{"compound": "Rb2Ni3S4", "space_group": "Fmmm", "system": "neutral S vacancy, 36-atom cell", "method": "HSEsol", "calculated largest Eg near the Fermi energy [eV]": 1.697, "calculated HOMO-LUMO gap [eV]": 1.697}
{"compound": "ordered Mg0.25Cd0.75Se0.25Te0.75", "space_group": "Amm2", "method": "hybrid DFT (HSE06)", "calculated largest Eg near the Fermi energy [eV]": 1.562, "calculated HOMO-LUMO gap [eV]": 1.562}
{"compound": "ordered Sc0.5In0.25Al0.25N", "space_group": "Pmm2", "system": "Sn-for-Sc substitution (Sn_Sc) (site 2 of 4), 25% Sn", "method": "hybrid DFT (HSE06)", "calculated largest Eg near the Fermi energy [eV]": 1.691, "calculated HOMO-LUMO gap [eV]": 0.000}
{"compound": "ordered Sn0.1Ge0.1Si0.8", "space_group": "P1", "system": "neutral Ge on the Si site (Ge_Si) (site 6 of 8), 30-atom cell", "method": "vdW-DF-cx", "calculated largest Eg near the Fermi energy [eV]": 0.301, "calculated HOMO-LUMO gap [eV]": 0.301}
{"compound": "NiTeO4", "space_group": "P-1", "system": "neutral O-site vacancy (V_O) (next to 2 Ni and 1 Te), 36-atom cell", "method": "r²SCANh", "calculated largest Eg near the Fermi energy [eV]": 2.432, "calculated HOMO-LUMO gap [eV]": 2.432, "net spin magnetic moment per cell [μ_B]": 0.000, "largest local spin magnetic moment μ_spin [μ_B]": 1.719}
{"compound": "K3Ag3Os3I2Cl16", "space_group": "P1", "system": "close pair", "method": "hybrid DFT (HSE06)", "calculated largest Eg near the Fermi energy [eV]": 1.464, "calculated HOMO-LUMO gap [eV]": 1.215, "net spin magnetic moment per cell [μ_B]": 6, "largest local spin magnetic moment μ_spin [μ_B]": 1.353}
{"compound": "CaTi2O4-type MgAl2O4", "system": "S-for-O substitution (S_O) (next to 4 Al), 4.17% S", "method": "rev-vdW-DF2", "calculated largest Eg near the Fermi energy [eV]": 4.470, "calculated HOMO-LUMO gap [eV]": 4.470}
{"compound": "Ga6Se5S", "system": "neutral Se-site vacancy (V_Se) (site 4 of 5) in a sheet, 36-atom cell", "method": "GAM", "calculated largest Eg near the Fermi energy [eV]": 0.994, "calculated HOMO-LUMO gap [eV]": 0.994}
{"compound": "berndtite (SnS2)", "space_group": "P-3m1", "system": "Rh-for-Sn substitution (Rh_Sn), 1 in 9", "method": "DFT (r2SCAN)", "remark": "doubtful: the cells may be in different spin or electronic states, so their differences needn't come from the stated change", "calculated largest Eg near the Fermi energy [eV]": 1.592, "measured": "undoped SnS2 (berndtite, P-3m1): band gap = 2.1 eV"}
{"compound": "In2S3", "space_group": "Fddd", "system": "neutral In-site vacancy (V_In) (site 2 of 2), 40-atom cell", "method": "OFR2", "calculated largest Eg near the Fermi energy [eV]": 1.147, "calculated HOMO-LUMO gap [eV]": 0.000, "measured": "undoped In2S3 (beta, tetragonal, I41/amd): band gap = 2.0 eV (single crystal, optical absorption)"}
{"compound": "cubic BaZrO3", "system": "Hf-for-Ba substitution (Hf_Ba), 1 in 8", "method": "DD-RSH-CAM", "remark": "doubtful: the moment doesn't fit the electron count, so bands are partly filled on this k-mesh", "calculated largest Eg near the Fermi energy [eV]": 4.519, "calculated HOMO-LUMO gap [eV]": 0.000, "net spin magnetic moment per cell [μ_B]": 1, "largest local spin magnetic moment μ_spin [μ_B]": 0.304, "measured": "undoped BaZrO3 (Pm-3m): band gap = 4.93 eV (powder, diffuse reflectance)"}
{"compound": "CdI2-type SiS2", "space_group": "P-3m1", "method": "evGW@r²SCAN", "calculated largest Eg near the Fermi energy [eV]": 2.847, "calculated HOMO-LUMO gap [eV]": 2.847}
{"compound": "SrCuSF", "space_group": "P4/nmm", "method": "DSH", "calculated largest Eg near the Fermi energy [eV]": 3.902, "calculated HOMO-LUMO gap [eV]": 3.902, "measured": "band gap = 3.1 eV"}
{"compound": "ordered Rb0.5Na0.5MgP", "space_group": "P4mm", "method": "DFT (LDA)", "calculated largest Eg near the Fermi energy [eV]": 0.987, "calculated HOMO-LUMO gap [eV]": 0.987}
{"compound": "Sr2ZnGe2OS6", "space_group": "P-421m", "method": "PBEsol+D3(BJ)", "calculated largest Eg near the Fermi energy [eV]": 2.337, "calculated HOMO-LUMO gap [eV]": 2.337, "measured": "band gap = 3.73 eV (tetragonal)"}
{"compound": "InGaAl4Sb6", "space_group": "Pm", "system": "Hg substituting for In, 1 in 4", "method": "DFT (r2SCAN)", "calculated largest Eg near the Fermi energy [eV]": 0.871, "calculated HOMO-LUMO gap [eV]": 0.000}